Simulation summary

Task: estimate the PBEsol result for Al1 Bi2 Cu12 Zn1 (P-6m2) (uniaxial strain ε = -1.6% along [11-20]).
Answer: volume per atom 13.6 Å^3/atom

Q: What does rev-vdW-DF2 give for Zn3GeO4 (R3m)?
A: The volume per atom is 12.6 Å^3/atom.

Task: estimate the PBEsol result for Ce3 Tl1 (Pm-3m) (biaxial ε_∥ = +1%, (001) plane).
Answer: volume per atom 26.3 Å^3/atom

Task: estimate the AM05 result for SbBr3 (antimony tribromide) (P63).
Answer: volume per atom 42.3 Å^3/atom
Experiment gives SbBr3 (P212121) a volume of 34.39 Å³/atom (diffraction).

Task: estimate the GFN1-xTB (tight binding) result for Al1 Ga1 P2 (P3m1) (at 10 GPa).
Answer: volume per atom 19.6 Å^3/atom

Q: What does MACE-MPA-0 (machine-learned potential) give for Zr2CAl MAX phase (P63/mmc)?
A: The volume per atom is 17.3 Å^3/atom.

Q: What does MACE-MPA-0 (machine-learned potential) give for Co1 Mn1 P2 V2 (R3m)?
A: The volume per atom is 13.2 Å^3/atom.

Q: What does PBE give for Al3 O8 Sc1 Zn2 (R-3m)?
A: The volume per atom is 10.4 Å^3/atom.

Task: estimate the PBEsol result for Al1 Cu1 (Pm-3m).
Answer: volume per atom 13.0 Å^3/atom
When Al1 Cu1 (C2/m) is measured, the volume is 14.03 Å³/atom (diffraction).

Task: estimate the MACE-MPA-0 (machine-learned potential) result for Ge1 O4 Si1 (Pmn21) (biaxial ε_∥ = +0.8%, (001) plane).
Answer: volume per atom 9.0 Å^3/atom

Q: What does PET-OMat-S (machine-learned potential) give for cubic hafnium dihydride?
A: The volume per atom is 8.8 Å^3/atom.
Experiment gives HfH2 (I4/mmm) a volume of 8.79 Å³/atom (diffraction).

Task: estimate the SevenNet-l3i5+D3(BJ) (machine-learned potential) result for Ga2 S1 Se1 (P3m1) (uniaxial strain ε = +1% along [1-100]).
Answer: volume per atom 23.1 Å^3/atom

Task: estimate the PBEsol result for C1 Ge1 Hf1 Sn1 (P3m1).
Answer: volume per atom 19.2 Å^3/atom

Task: estimate the PBE result for magnesite (magnesium carbonate) (R-3c) (biaxial ε_∥ = +2%, (0001) plane).
Answer: volume per atom 9.9 Å^3/atom
When unstrained MgCO3 (R-3c) is measured, the volume is 9.31 Å³/atom (diffraction).

Q: What does PET-OMat-S+D3(BJ) (machine-learned potential) give for antifluorite sodium sulphide (biaxial ε_∥ = -0.5%, (001) plane)?
A: The volume per atom is 22.1 Å^3/atom.
As measured, unstrained Na2S (Fm-3m) has a volume of 23.39 Å³/atom (diffraction).

Task: estimate the LDA result for Ag3 C1 Sc1 (Pm-3m).
Answer: volume per atom 15.4 Å^3/atom

Task: estimate the non-SCC DFTB (tight binding) result for alpha-cristobalite silica (P41212) (uniaxial strain ε = +1.2% along [100]).
Answer: volume per atom 13.7 Å^3/atom
Experiment gives unstrained SiO2 (P41212) a volume of 14.11 Å³/atom (10 K, diffraction).

Q: What does MACE-MPA-0 (machine-learned potential) give for As1 Cl1 Cu2 (P3m1) (biaxial ε_∥ = -1%, (0001) plane)?
A: The volume per atom is 17.4 Å^3/atom.

Q: What does r2SCAN give for spinel cobalt rhodite?
A: The volume per atom is 11.0 Å^3/atom.

Task: estimate the SevenNet-0 (machine-learned potential) result for Cl1 N1 Pb2 (R-3m) (at 1 GPa).
Answer: volume per atom 22.9 Å^3/atom

Q: What does PBEsol give for C6 Si5 Ta1 (P3m1)?
A: The volume per atom is 11.0 Å^3/atom.

Task: estimate the PBE result for LuAlO3 (LuAP) (R3m) (biaxial ε_∥ = -2%, (0001) plane).
Answer: volume per atom 11.5 Å^3/atom

Task: estimate the PBE+D3(BJ) result for Ga3 In1 Se4 (P3m1).
Answer: volume per atom 25.7 Å^3/atom

Q: What does PET-OMat-S (machine-learned potential) give for TaMo (Cmmm) (+0.75% biaxial strain in the (100) plane)?
A: The volume per atom is 17.0 Å^3/atom.